DFT results

Compound & Symmetry & System & expt. & Method & Remark & Result \\
\hline
Si$_{4}$GeCSn$_{2}$ & No. 6 & - & - & PBE & - & ΔH$_{f}$ 0.30 eV atom⁻¹ \\
GeSi$_{2}$N$_{4}$ & No. 11 & applied [010]–[100] shear of +4.5% & - & PBE+D3(BJ) & - & harmonic mean of the directional hole effective masses 1.095 m_e \\
Sc$_{12}$MnCoTe$_{4}$ & No. 189 & under 4 GPa pressure & - & AM05 & - & density of states within about 0.4 eV of the Fermi energy 0.973 states/eV per atom \\
Pt$_{3}$Pd$_{3}$GeSi$_{2}$ & No. 189 & +2.4% (0001) biaxial strain & - & PET-OMat-S (machine-learned potential) & - & average volume per atom 15.3 Å^3/atom \\
Sb$_{2}$Se$_{2}$Te & - & 2D slab, in-plane ε$_{xx}$ = ε$_{yy}$ = +3% & - & LAK & doubtful & IP 5.94 eV \\
MnFe2Al & I4/mmm & +2% biaxial strain in the (100) plane, other dimensions held & unstrained MnFe2Al (Fm-3m): saturation moment per atom = 0.3425 μB (2 K, spontaneous magnetization) & PBEsol & - & total magnetic moment per atom 0.00 Bohr magnetons per atom \\
Rh$_{2}$Cu & No. 140 & - & - & PET-OMat-S (machine-learned potential) & - & average volume per atom 13.8 Å^3/atom \\
Al$_{2}$SeS & No. 187 & -1.5% (0001) biaxial strain & - & GW (G₀W₀@PBE) & - & calculated energy band gap 2.19 eV \\